Formula & Symmetry & System & experimental value & Theory & Remark & Result \\
\hline
ZnMn2O4 & I41/amd & -1.2% uniaxial strain along [001] & - & PBE & not the ground state & largest spin moment on one atom 3.827 μB \\
beta-beryllium oxide & - & - & BeO (wurtzite, P63mc): band gap = 10.6 eV & PBEsol & - & calculated band gap 6.92 eV \\
Ag-Cu-Al compound AgCu2Al & F-43m & at 6 GPa & - & PET-OMat-S (machine-learned potential) & - & volume 13.4 Å³/atom \\
gold indium tin antimonide (Au3In5Sn3Sb) & Amm2 & +1.5% biaxial strain in the (001) plane & - & PBEsol & - & volume 25.8 Å³/atom \\
scandium indium selenide (ScInSe3) & - & isolated sheet & - & r²SCAN & - & electron affinity 6.04 eV \\
titanium dioxide & P3_121 & -2% biaxial strain in the (0001) plane & - & PBEsol & - & energy relative to the unstrained cell 1.793 meV/atom; mean in-plane stress, positive in tension -0.318 GPa \\
barium ruthenium tantalum oxide (Ba2RuTaO6) & P4/mmm & - & - & HSE03 & - & magnetic moment 0.11 μB/atom \\
silver titanium tungsten sulfide (Ag2TiWS6) & R3 & on the lattice of Ag2HfWS6 & - & PBE & - & mean distance to the nearest neighbour 2.332 Å; mean distance from the Ti site to its 6 nearest neighbours 2.541 Å \\
SnGeO2 & Imma & - & - & r2SCAN+rVV10 & - & density 5.990 g/cm³; mean distance to the nearest neighbour 2.094 Å; lattice constant a 5.176 Å; lattice constant b 5.202 Å; lattice constant c 18.39 Å \\
Hf3ZrS7Se & Cm & - & - & PET-OMat-S+D3(BJ) (machine-learned potential) & - & bulk modulus 40 GPa \\
zinc-blende InAs & F-43m & -2% uniaxial strain along [001] & unstrained InAs (F-43m): volume = 27.79 Å³/atom (diffraction) & PBE+D3 & - & volume 28.6 Å³/atom \\
KCuTiN2 & P-4m2 & +1% biaxial strain in the (001) plane, other dimensions held & - & LDA & - & electron effective mass 0.48 m_e \\
hafnium titanium vanadium nitride (HfTi4V2N7) & R3m & - & - & PET-OMat-S (machine-learned potential) & - & shear modulus (Hill average) 147.3 GPa; Young's modulus (Hill average) 371.8 GPa; elastic constant C11 438.5 GPa; elastic constant C12 152.7 GPa; elastic constant C13 182.6 GPa; elastic constant C33 428.2 GPa \\
Sc2BiSbSe4Te2 & - & isolated sheet, +2% biaxial strain in its plane & - & r²SCAN & - & calculated band gap 1.46 eV \\
tantalum nitride & P6_3/mmc & - & TaN (phase not stated): formation enthalpy = -58.2 kcal/mol (298 K) & PET-MAD-S 1.6 (machine-learned potential) & - & formation energy -1.08 eV/atom \\
Nb-Cu-Al compound Nb2CuAl & Pmmm & -1% biaxial strain in the (001) plane & - & PET-MAD-S 1.6 (machine-learned potential) & - & energy relative to the unstrained cell 2.719 meV/atom; mean in-plane stress, positive in tension -2.566 GPa \\
cobalt indium antimonide (Co2InSb) & P2_1 & at 4 GPa & - & PET-OMat-S (machine-learned potential) & - & volume 15.4 Å³/atom \\
Fe-Co-Ni compound FeCoNi2 & Pmm2 & +2.4% biaxial strain in the (010) plane & - & PBEsol & - & lattice constant a 3.557 Å; lattice constant b 3.408 Å; lattice constant c 10.67 Å; density 8.940 g/cm³; mean distance to the nearest neighbour 2.453 Å; shortest distance from Co to its first shell of neighbours 2.445 Å \\
SiC & Imm2 & - & SiC (6H, P63mc): density = 3.217 g/cm³ (X-ray) & PBE & - & density 3.118 g/cm³; mean distance to the nearest neighbour 1.792 Å; lattice constant a 2.806 Å; lattice constant b 3.108 Å; lattice constant c 24.48 Å; mean distance from the C site to its 4 nearest neighbours 1.800 Å \\
PdSi & P213 & - & - & PET-OMAD-S (machine-learned potential) & - & shear modulus (Hill average) 35.18 GPa; Young's modulus (Hill average) 98.73 GPa; elastic constant C11 212.2 GPa; elastic constant C12 148.6 GPa; elastic constant C44 37.63 GPa; Poisson's ratio (Hill average) 0.403 \\
ice VIII (water) & I4_1/amd & - & H2O (ice, P63/mmc): optical gap = 7.4 eV (ultraviolet absorption edge) & GW (G₀W₀@PBE) & - & calculated smallest direct gap 8.882 eV \\
Zn2SnSiO6 & R3 & - & - & PBEsol & - & electron effective mass 0.25 m_e \\
HfZrC2 & Imma & - & - & PBEsol & - & density of states within about 0.4 eV of the Fermi level 0.154 states/eV per atom; energy relative to the R-3m order 0.576 meV/atom \\
hafnium cobalt ruthenium silicide (Hf2CoRu3Si4) & C222 & - & - & MACE-MPA-0 (machine-learned potential) & without LO-TO splitting & highest zone-center phonon 478 cm-1 \\
Si2GeN4 & P2_1/m & -2.4% biaxial strain in the (100) plane & - & PET-OMat-S (machine-learned potential) & - & energy relative to the unstrained cell 17.83 meV/atom; mean in-plane stress, positive in tension -10.85 GPa \\
Co-Au-Ag compound CoAu2Ag & C2/m & - & - & PET-OMat-S (machine-learned potential) & without LO-TO splitting & highest zone-center phonon 194 cm-1 \\
cubic cadmium fluoride & - & - & band gap = 7.8 eV (an indirect gap, at an unstated temperature) & PBE0 & - & calculated band gap 5.71 eV \\
magnesium zinc oxide (MgZn6O7) & R3m & +3% biaxial strain in the (0001) plane & - & PBEsol & - & volume 12.3 Å³/atom \\
calcium magnesium fluoride (CaMgF4) & Cmmm & +1.2% uniaxial strain along [100] & - & HSE06@PBE & - & calculated band gap 8.86 eV \\
tantalum niobium oxide (TaNbO5) & P2/m & - & - & HSE06@PBE & - & calculated smallest direct gap 4.238 eV \\
InAlSb2 & P-4m2 & +2% biaxial strain in the (110) plane, other dimensions held & - & revTPSS & - & electron effective mass 0.03 m_e \\
S & Pmma & - & - & LDA & - & density of states within about 0.4 eV of the Fermi level 0.416 states/eV per atom \\